DFT results

Mg₃Zn₂In₅N₅S₅ (Pmc2₁) by hybrid DFT (HSE06) → computed smallest direct band-gap energy E_g,dir 1.52 eV, computed band gap with SOC 1.52 eV
BaCdAsF (P4/nmm) by hybrid DFT (HSE06) → computed smallest direct band-gap energy E_g,dir 1.65 eV, computed band gap with SOC 1.54 eV
β-TeO₃ by hybrid DFT (HSE06) → computed smallest direct band-gap energy E_g,dir 3.05 eV, computed band gap with SOC 3.03 eV [experiment: band gap = 3.25 eV (VF3-type rhombohedral (phase I, beta-TeO3), powder)]
Mg4HgAl2Te4Se4 (I-4m2) by hybrid DFT (HSE06) → computed smallest direct band-gap energy E_g,dir 2.01 eV, computed band gap with SOC 1.85 eV
NH₄NaLi₂Lu₃Be₂F₁₇ (R3) by hybrid DFT (HSE06) → computed smallest direct band-gap energy E_g,dir 8.92 eV
anatase HfO₂ (I4₁/amd) by DFT (r2SCAN) → computed smallest direct band-gap energy E_g,dir 5.27 eV [experiment: HfO2 (phase not stated): smallest direct gap = 5.9 eV]
Tl2SrO4 (Pnma) by hybrid DFT (HSE06) → computed smallest direct band-gap energy E_g,dir 1.19 eV
orthorhombic MgSiN₂ (Pna2₁) by hybrid DFT (HSE06) → computed smallest direct band-gap energy E_g,dir 6.01 eV [experiment: MgSiN2 (Pna21): smallest direct gap = 6.35 eV (film, optical transmittance)]
NaLaO₂ (I4₁/amd) by hybrid DFT (HSE06) → computed smallest direct band-gap energy E_g,dir 4.63 eV, computed band gap with SOC 4.52 eV
CaGaGeN3 (Cc) by DFT (r2SCAN) → computed smallest direct band-gap energy E_g,dir 3.06 eV
TlInTeO₆ (P321) by hybrid DFT (HSE06) → computed smallest direct band-gap energy E_g,dir 2.03 eV, computed band gap with SOC 2.03 eV
weberite Ca₂Sb₂O₇ by hybrid DFT (HSE06) → computed smallest direct band-gap energy E_g,dir 4.08 eV, computed band gap with SOC 3.79 eV [experiment: band gap = 4.02 eV]
SrCdSbF (P4/nmm) by hybrid DFT (HSE06) → computed smallest direct band-gap energy E_g,dir 1.38 eV, computed band gap with SOC 1.16 eV
Zn2SiO4 (Fd-3m) by DFT (r2SCAN) → computed smallest direct band-gap energy E_g,dir 3.34 eV [experiment: Zn2SiO4 (willemite, R-3): band gap = 5.4 eV]
coesite (SiO₂) by hybrid DFT (HSE06) → computed smallest direct band-gap energy E_g,dir 7.90 eV [experiment: SiO2 (P42/mnm): optical gap = 8.75 eV (single crystal, 290 K, optical absorption threshold)]
CaCo₂O₄ (P2₁/m) by hybrid DFT (HSE06) → computed smallest direct band-gap energy E_g,dir 4.15 eV
CdIn3GeN5 (C2221) by hybrid DFT (HSE06) → computed smallest direct band-gap energy E_g,dir 0.95 eV, computed band gap with SOC 0.95 eV
InGaTeO₆ (P321) by hybrid DFT (HSE06) → computed smallest direct band-gap energy E_g,dir 3.14 eV
In₄GaN₅ (Cmc2₁) by hybrid DFT (HSE06) → computed smallest direct band-gap energy E_g,dir 1.05 eV, computed band gap with SOC 1.05 eV [experiment: Ga0.2In0.8N (alloy, P63mc): band gap = 0.98 eV (film, 10 K, photoluminescence)]
Mg₂NiO₄ (Cmmm) by DFT (r2SCAN) → computed smallest direct band-gap energy E_g,dir 1.75 eV
PbGa₄O₈ (C2/m) by hybrid DFT (HSE06) → computed smallest direct band-gap energy E_g,dir 3.18 eV, computed band gap with SOC 3.06 eV
Cd₃GeO₅ (P4/nmm) by hybrid DFT (HSE06) → computed smallest direct band-gap energy E_g,dir 1.95 eV, computed band gap with SOC 1.94 eV